HSE06 gives BaBeSiO2F4 (P-1, triclinic) a theoretical smallest direct gap of 7.58 eV and a theoretical E_g^SOC of 7.57 eV.
HSE06 gives ZnInSbO5 (Cmc2_1, orthorhombic) a theoretical smallest direct gap of 3.01 eV and a theoretical E_g^SOC of 2.78 eV.
HSE06+D3 predicts that CuBS2 (I-42d, tetragonal) has a theoretical smallest direct gap of 2.65 eV, a calculated density of 4.20 g/cm3 and an energy above the convex hull of competing phases of -93 meV per atom. When CuBS2 (I-42d) is measured, the optical gap is 3.61 eV (at an unstated temperature, by diffuse reflectance, on a powder).
HSE06 predicts that the lanthanum zinc oxide La2ZnO4 (P4_2/ncm, tetragonal) has a theoretical smallest direct gap of 3.26 eV, a theoretical E_g^SOC of 3.26 eV, a calculated density of 6.87 g/cm3 and an energy above the convex hull of competing phases of 89 meV per atom.
HSE06 gives inverse spinel Mg2SnO4 (Imma) a theoretical smallest direct gap of 4.48 eV and a theoretical E_g^SOC of 4.48 eV.
r2SCANh gives the lutetium tantalum oxide Lu3TaO7 (C222_1, orthorhombic) (ISPIN = 1) a theoretical smallest direct gap of 4.93 eV and a calculated density of 9.71 g/cm3.
HSE06 gives Hg2CdSe2S (Cmc2_1, orthorhombic) a theoretical smallest direct gap of 0.62 eV.
HSE06 predicts that the magnesium aluminum hafnium nitride MgAl2HfN4 (R-3m, rhombohedral) has a theoretical smallest direct gap of 3.11 eV and a theoretical E_g^SOC of 2.84 eV.
HSE06 gives ordered Mg0.75Zn0.25O (P4/mmm, tetragonal) a theoretical smallest direct gap of 5.38 eV, a calculated density of 4.46 g/cm3 and an energy above the convex hull of competing phases of 32 meV per atom.
HSE06 gives fergusonite LaNbO4 (C2/c, monoclinic) a theoretical smallest direct gap of 5.41 eV. Experiment gives it a band gap of 4.35 eV (monoclinic fergusonite, powder, UV-vis diffuse reflectance).
HSE06 predicts that the lithium yttrium copper phosphide Li2YCuP2 (P3m1, trigonal) has a theoretical smallest direct gap of 1.63 eV and a theoretical E_g^SOC of 0.46 eV.
r2SCAN predicts that the bismuth gallium tungsten oxide BiGaWO6 (P31c, trigonal) has a theoretical smallest direct gap of 2.53 eV.
HSE06 gives ScAlSeS2 (Cmc2_1, orthorhombic) a theoretical smallest direct gap of 2.66 eV, a calculated density of 2.87 g/cm3 and an energy above the convex hull of competing phases of 24 meV per atom.
HSE06 predicts that ZnAl3GeN5 (P1, triclinic) has a theoretical smallest direct gap of 4.25 eV.
HSE06 gives MgGaAlTe2Se2 (C2) a theoretical smallest direct gap of 2.71 eV and a theoretical E_g^SOC of 2.47 eV.
HSE06 gives ordered Sn0.75Ge0.25O2 (Immm, orthorhombic) a theoretical smallest direct gap of 2.84 eV and a theoretical E_g^SOC of 2.84 eV.
HSE06+D3 predicts that Y2Cd2(OH)6Cl3F (P21/m) has a theoretical smallest direct gap of 4.19 eV and a calculated density of 4.18 g/cm3.
vdW-DF-cx predicts that Sc4O4(OH)2S (R-3m, rhombohedral) has a theoretical smallest direct gap of 2.83 eV.
r2SCAN+rVV10 predicts that the bismuth magnesium telluride Bi4Mg3Te9 (C2/m, monoclinic) has a theoretical smallest direct gap of 0.99 eV.
HSE06 predicts that Ga3Te2S (C2/m, monoclinic) has a theoretical smallest direct gap of 1.66 eV and a theoretical E_g^SOC of 1.55 eV.
HSE06 gives the lithium terbium yttrium telluride Li2TbYTe4 (Cm, monoclinic) (remark: 4f levels left out) a theoretical smallest direct gap of 1.46 eV and a theoretical E_g^SOC of 1.00 eV.
r2SCAN+rVV10 gives the lithium vanadium oxide Li3VO4 (P-43m, cubic) a theoretical smallest direct gap of 4.28 eV. Experiment gives Li3VO4 (Pmn21) an optical gap of 3.87 eV (single crystal, UV-visible transmission edge).
HSE06 predicts that beta-GaS (P6_3/mmc, hexagonal) has a theoretical smallest direct gap of 2.76 eV. As measured, it has a smallest direct gap of 3.05 eV (hexagonal).
HSE06 predicts that NaAlSiTeSe3 (P1, triclinic) has a theoretical smallest direct gap of 2.55 eV and a theoretical E_g^SOC of 2.54 eV.
HSE06 predicts that the zinc molybdenum nitride ZnMoN2 (P6_3mc, hexagonal) has a theoretical smallest direct gap of 2.04 eV and a theoretical E_g^SOC of 0.53 eV.
HSE06 predicts that Ba2SbN3 (Cmc2_1, orthorhombic) has a theoretical smallest direct gap of 2.27 eV and a theoretical E_g^SOC of 2.25 eV.
HSE06 gives the potassium copper sulfide KCu3S2 (C2/m, monoclinic) a theoretical smallest direct gap of 1.62 eV. In experiments on it, the band gap is 1.46 eV (powder, UV-vis absorption).
HSE06 gives the magnesium cadmium oxide MgCd2O3 (Cmc2_1, orthorhombic) a theoretical smallest direct gap of 2.28 eV and a theoretical E_g^SOC of 2.27 eV.
r2SCANh gives cubic KTaO3 a theoretical smallest direct gap of 4.07 eV, a theoretical E_g^SOC of 3.29 eV, a calculated density of 7.06 g/cm3 and an energy above the convex hull of competing phases of -86 meV per atom. When it is measured, the smallest direct gap is 4.15 eV (295 K, spectroscopic ellipsometry), the band gap is 3.6 eV (perovskite) and the density is 7.022 g/cm³ (cubic perovskite, calculated from crystal structure).
HSE06+D3 predicts that K3SbTe3 (R3m, rhombohedral) has a theoretical smallest direct gap of 1.44 eV, a theoretical E_g^SOC of 1.49 eV, a calculated density of 4.13 g/cm3 and an energy above the convex hull of competing phases of 34 meV per atom.
HSE06 predicts that In3AlAs4 (Amm2) has a theoretical smallest direct gap of 0.84 eV, a theoretical E_g^SOC of 0.74 eV, a calculated density of 5.16 g/cm3 and an energy above the convex hull of competing phases of 17 meV per atom.
HSE06 gives MgAl2GeO6 (R3, rhombohedral) a theoretical smallest direct gap of 6.17 eV and a theoretical E_g^SOC of 6.10 eV.